{"compound": "ordered NiSi0.25Ge0.75", "space_group": "Pmn21, no. 31", "system": "ε_[001] = +2%, uniaxial", "method": "LDA", "cell volume per atom [Å3/atom]": 12.5}
{"compound": "Ni3PdSi4", "space_group": "Pm, no. 6", "method": "PBEsol", "cell volume per atom [Å3/atom]": 12.5}
{"compound": "InCuAu", "space_group": "Cmcm, no. 63", "system": "ε_biax = +2% in the (001) plane", "method": "PET-MAD-S 1.6 (machine-learned potential)", "cell volume per atom [Å3/atom]": 17.4}
{"compound": "CSi9", "space_group": "I-4m2, no. 119", "method": "PBEsol", "cell volume per atom [Å3/atom]": 17.8}
{"compound": "delta-titanium mononitride", "experimental value": "volume = 9.51 Å³/atom (diffraction)", "method": "PBE", "cell volume per atom [Å3/atom]": 9.6}
{"compound": "Zr2Mo5CrN8", "space_group": "P2/m", "system": "at 6 GPa", "method": "vdW-DF2", "cell volume per atom [Å3/atom]": 10.9}
{"compound": "Zn3S2Se", "space_group": "P3m1, no. 156", "method": "PBEsol", "cell volume per atom [Å3/atom]": 20.2}
{"compound": "ordered Mg0.5Zn0.5F2", "space_group": "Cmmm, no. 65", "system": "ε_[010] = +1.6%, uniaxial", "method": "LDA", "cell volume per atom [Å3/atom]": 10.8}
{"compound": "Heusler MnNi2Sn", "space_group": "Fm-3m", "system": "+1% uniaxial strain along [110]", "experimental value": "unstrained MnNi2Sn (Fm-3m): volume = 13.91 Å³/atom (diffraction)", "method": "PBEsol", "cell volume per atom [Å3/atom]": 13.3}
{"compound": "MgPbO2I2", "space_group": "Pmm2", "method": "PBE+D3(BJ)", "cell volume per atom [Å3/atom]": 23.9}
{"compound": "ordered ZnS0.5Se0.5", "space_group": "R3m, no. 160", "method": "PET-MAD-S 1.6 (machine-learned potential)", "cell volume per atom [Å3/atom]": 21.1}
{"compound": "Cr2PBi", "space_group": "P-6m2", "method": "PBE", "cell volume per atom [Å3/atom]": 18.3}
{"compound": "Ru2FeSi", "space_group": "Fm-3m", "method": "SevenNet-l3i5 (machine-learned potential)", "cell volume per atom [Å3/atom]": 12.9}
{"compound": "Pt2VSe4Te2", "space_group": "P-3m1, no. 164", "system": "ε_biax = -1% in the (0001) plane", "method": "PBE+D3(BJ)", "cell volume per atom [Å3/atom]": 21.5}
{"compound": "HfZr2NbO8", "space_group": "Pmm2", "system": "+3% uniaxial strain along [100]", "method": "PBEsol", "cell volume per atom [Å3/atom]": 10.9}
{"compound": "ordered TaMoSe0.5Te3.5", "space_group": "Pm, no. 6", "method": "r²SCAN+rVV10", "cell volume per atom [Å3/atom]": 25.7}
{"compound": "Ga2InN3", "space_group": "I-4m2, no. 119", "method": "PBEsol", "cell volume per atom [Å3/atom]": 12.6}
{"compound": "C", "space_group": "Fd-3m", "system": "-1% biaxial strain in the (111) plane", "experimental value": "unstrained C (Fd-3m): volume = 5.67 Å³/atom (323 K, diffraction)", "method": "non-SCC DFTB (tight binding)", "cell volume per atom [Å3/atom]": 5.6}
{"compound": "ZnLiF3", "space_group": "Cmcm, no. 63", "system": "at 16 GPa", "method": "MACE-MPA-0 (machine-learned potential)", "cell volume per atom [Å3/atom]": 9.1}
{"compound": "VNbTa2O10", "space_group": "Pm, no. 6", "system": "ε_biax = -0.8% in the (001) plane", "method": "PET-OMat-S (machine-learned potential)", "cell volume per atom [Å3/atom]": 13.8}
{"compound": "cubic europium titanium oxide", "system": "at 6 GPa", "experimental value": "EuTiO3 (Pm-3m) at ambient pressure: volume = 11.91 Å³/atom (diffraction)", "method": "PBEsol", "cell volume per atom [Å3/atom]": 11.3}
{"compound": "ordered Ge0.5Si0.5C", "space_group": "R3m, no. 160", "method": "LAK", "cell volume per atom [Å3/atom]": 11.4}
{"compound": "WMo3S6Se2", "space_group": "Cm", "method": "r²SCAN+D3(BJ)", "cell volume per atom [Å3/atom]": 18.5}
{"compound": "InSbSe3", "space_group": "R3m", "system": "-0.75% biaxial strain in the (0001) plane", "method": "r²SCAN+D3(BJ)", "cell volume per atom [Å3/atom]": 26.1}